First-principles data

Cs2Cd3S4 (Ibam) by r²SCAN+rVV10 -> mass density 4.67 g/cm^3, energy relative to competing phases -43 meV/atom, cohesion energy 3.06 eV/atom
TaNbS3 (Cm, monoclinic) by r2SCAN -> site magnetic moment (max.) 1.16 μB, saturation magnetization 0.13 T, energy change from FM to the most stable non-FM ordering 2 meV per magnetic atom
Sr8Fe7WO24 (Pm-3m) by r²SCAN+U -> relative mass loss Δm/m0 for the first O2 release step 1.2 %
BN (P-62c, hexagonal) by r²SCAN+rVV10 -> mass density 2.27 g/cm^3, energy relative to competing phases 6 meV/atom, cohesion energy 6.95 eV/atom; vs experiment: BN (phase not stated): cohesive energy = 6.68 eV per atom (heats of formation); BN (zincblende, F-43m): density = 3.45 g/cm³ (298 K)
LiVIr2 (Fm-3m), (111) surface by r²SCAN+rVV10 -> E_surf 3.35 J m⁻²
PdAg4Au7 (P3m1) by RPBE (remark: on (0001)) -> DFT-RPBE potential of zero charge (pzc) 0.04 V, RPBE electric double-layer capacitance 14.7 μF/cm²
Mn3Pt4Al (P4/mmm, tetragonal) by r2SCAN -> K0 186 GPa
Ti4Re3Pd (P4/mmm, tetragonal), (113) face by r2SCAN -> work function Φ 4.23 eV
In13Ge2B2As15S64 (P1, triclinic) by r²SCAN+rVV10 -> ΔHf -0.29 eV/atom
Nb6O (Fddd), (103) surface by PBEsol -> E_surf 2.48 J m⁻²
BePtBr6 (C2221), (010) surface by r2SCAN -> E_surf 0.04 J m⁻²
Sr3Sn (Pnma, orthorhombic) by r2SCAN -> site magnetic moment (max.) 0.08 μB, saturation magnetization 0.00 T, energy change from FM to the most stable non-FM ordering -30 meV per magnetic atom
GdYBiSc3O6(O2)3 (P1, triclinic) by HSE06 -> calculated minimum vertical gap between the valence and conduction bands 4.54 eV
CsRh4Zn2As2 (P4/mmm, tetragonal) by r²SCAN+rVV10 -> mean atomic volume 18.9 Å^3/atom
CsK3AcBi3S8 (R-3m, rhombohedral) by r²SCAN+rVV10 -> G 23 GPa, Young's modulus E 58 GPa
Ti5HgPbB8 (P3m1) by r2SCAN -> mean atomic volume 11.3 Å^3/atom
Zr4Ir4As4H (Pm, monoclinic), no spin by r2SCAN -> mass density 11.75 g/cm^3, cohesion energy 5.85 eV/atom, Fermi-level density of states 0.349 per eV per atom
Ca15GeSe6S10 (Im-3m, cubic) by r²SCAN+rVV10 -> mean atomic volume 23.7 Å^3/atom
CuAlTe2 (Pmc21, orthorhombic) by HSE06 -> calculated electronic band gap 1.71 eV; vs experiment: CuAlTe2 (I-42d): band gap = 2.06 eV
Ba2PtAu2 (Cmce, orthorhombic), (110) face by r2SCAN -> work function Φ 1.73 eV
CaGaSiN3 (Pmc21, orthorhombic) by r2SCAN -> ΔHf -1.17 eV/atom
HfTiO4 (C2/m, monoclinic) by HSE06 -> calculated electronic band gap 4.36 eV; vs experiment: HfTiO4 (orthorhombic, Pbcn): optical gap = 3.42 eV (film, annealed, indirect allowed transition, XPS Hf:Ti 0.38:0.62, optical absorption)
HgZn4BeTe6 (C222, orthorhombic), (310) face by r²SCAN+rVV10 -> E_surf 0.42 J m⁻²
CuHg2BS4 (I-4) by r2SCAN -> net magnetic moment μ 0.00 μ_B/atom
Li2Si4O9 (Ccc2) by r2SCAN -> mass density 2.44 g/cm^3, energy relative to competing phases 6 meV/atom, cohesion energy 6.06 eV/atom
Lu2MoO6 (C2/c) by r2SCAN -> net magnetic moment μ 0.00 μ_B/atom
Zr2InC MAX phase by PBEsol -> mean atomic volume 17.9 Å^3/atom
YSF (P63/mmc, hexagonal), (0001) face by r²SCAN+rVV10 -> E_surf 1.04 J m⁻²
TlBi3In7SbS18 (Pm, monoclinic) by HSE06+D3 -> mean atomic volume 22.6 Å^3/atom
Ta4W4PtC4N3 (P-6m2, hexagonal) by PBEsol -> ΔHf -0.66 eV/atom
Cd3SiAs2S2 (P-4m2) by r2SCAN -> G 24 GPa, Young's modulus E 64 GPa
Hf5As4 (I4/m, tetragonal), (100) face by r2SCAN -> work function Φ 3.68 eV